polar orthorhombic (Pca21) HfO2 with C on 3.12% of the cation sites (stress-free, one quasi-random Hf31CO64 cell) was studied in r²SCAN (remark: not checked against measurements), where its a lattice parameter equals 5.246 Å, its unit-cell dimension along the b axis equals 5.036 Å and its unit-cell dimension along the c axis equals 5.062 Å.

HfPdGa (space group P-62c, hexagonal) was studied in r²SCAN, where its unit-cell parameter a equals 7.152 Å and its length of lattice vector c equals 6.923 Å. In experiments on HfPdGa (P-62c), a = 7.157, c = 6.894 Å (293 K, diffraction).